Within rev-vdW-DF2, corundum-type Ti2O3 (space group R-3c) is found to have a modulus of elasticity in shear (isotropic) of 88.7 GPa, an aggregate Young's modulus of 235 GPa, a polycrystalline Poisson's ratio ν of 0.325, a second-order elastic constant C11 of 344 GPa, a second-order elastic constant C12 of 168 GPa and a second-order elastic constant C13 of 169 GPa. As measured, it has a shear modulus of 94.5 GPa and a Poisson's ratio of 0.302 (α-Al2O3 type, 296 K, Hill average of single-crystal constants, ultrasonic pulse).
V5Ge3 (space group I4/mcm) was studied in r²SCAN, where its V/N equals 13.8 Å³/atom. When V5Ge3 (P63/mcm) is measured, the volume is 14.23 Å³/atom (diffraction).
Within LDA, C15 ZrMo2 is found to have a modulus of elasticity in shear (isotropic) of 58.3 GPa, an aggregate Young's modulus of 160 GPa, a polycrystalline Poisson's ratio ν of 0.374, a second-order elastic constant C11 of 278 GPa, a second-order elastic constant C12 of 178 GPa and a second-order elastic constant C13 of 178 GPa. As measured, it has a shear modulus of 66.1 GPa (longitudinal and transverse sound velocities).
tetragonal NaYTe4O10 (space group P42/nbc) (r2SCAN-optimized structure) was studied in HSE06, where its calculated VBM–CBM gap equals 4.50 eV.
chalcopyrite CuGaTe2 was studied in optB86b-vdW, where its modulus of elasticity in shear (isotropic) equals 24.2 GPa, its aggregate Young's modulus equals 62.8 GPa, its polycrystalline Poisson's ratio ν equals 0.296, its second-order elastic constant C11 equals 72.1 GPa, its second-order elastic constant C12 equals 41.4 GPa and its second-order elastic constant C13 equals 40.8 GPa. In the lab, CuGaTe2 (I-42d) shows a Young's modulus of 60.4 GPa (chalcopyrite, ultrasound).
Within PBE, monoclinic BeAlSiO4(OH) (space group P21/c) is found to have a static dielectric constant ε0 of 7.0. Measurements on it find a static permittivity of 6.64 (a mean over directions, by parallel-plate capacitance, on a single crystal).
orthorhombic BaZn2As2 was studied in r2SCAN0, where its formation energy equals -0.92 eV/atom.
tetragonal Sr2ZnSn2OS6 (space group P-421m) was studied in PBE0, where its V/N equals 25.1 Å³/atom.
α-CuN3 was studied in r²SCAN (remark: of the electrons alone, at long wavelengths), where its refractive index (RI) equals 2.34 and its birefringence equals 0.971.
hexagonal YInO3 (space group P63cm) was studied in PBE0, where its calculated minimum vertical gap between the valence and conduction bands equals 4.63 eV.
orthorhombic CeSi (space group Pnma) was studied in MS2, where its spin magnetic moment of Ce equals 0.95 Bohr magnetons.
Within PBE, B2 YMg (space group Pm-3m) is found to have a V/N of 27.5 Å³/atom. In experiments on YMg (Pm-3m), the volume is 27.20 Å³/atom (diffraction).